Simulation summary

* SnBi3 [Pmm2]: r²SCAN+rVV10 mean atomic volume 33.3 Å3/atom
* Ti6ZnAl3 [P21/m, No. 11]: r2SCAN mean atomic volume 16.3 Å3/atom
* Na2CuPuCl8 [P-1]: r²SCAN+rVV10 mean atomic volume 25.6 Å3/atom
* KLiBeCl4 [P21/m, No. 11]: r2SCAN mean atomic volume 22.8 Å3/atom
* C5H4O2N2 [P21/m, No. 11]: r²SCAN+rVV10 mean atomic volume 9.4 Å3/atom; vs measured: volume = 10.17 Å³/atom (293 K, diffraction)
* Hg-1223 (Ba2Ca2Cu3HgO8): r²SCAN+U mean atomic volume 14.9 Å3/atom
* YScMgAl [F-43m, No. 216]: r2SCAN mean atomic volume 22.9 Å3/atom
* Y4InN3 [P63/mmc, No. 194]: r2SCAN mean atomic volume 17.9 Å3/atom
* Li3CeBi2 [P-3m1, No. 164]: r2SCAN mean atomic volume 24.2 Å3/atom; vs measured: volume = 23.63 Å³/atom (200 K, diffraction)
* CaLa4Y3Te8 [R-3m]: r²SCAN+rVV10 mean atomic volume 31.5 Å3/atom
* C4H11NO4 [Pca21, No. 29]: r²SCAN+rVV10 mean atomic volume 7.8 Å3/atom; vs measured: volume = 8.47 Å³/atom (298 K, diffraction)
* YMgSn [P-62m, No. 189]: r2SCAN mean atomic volume 25.5 Å3/atom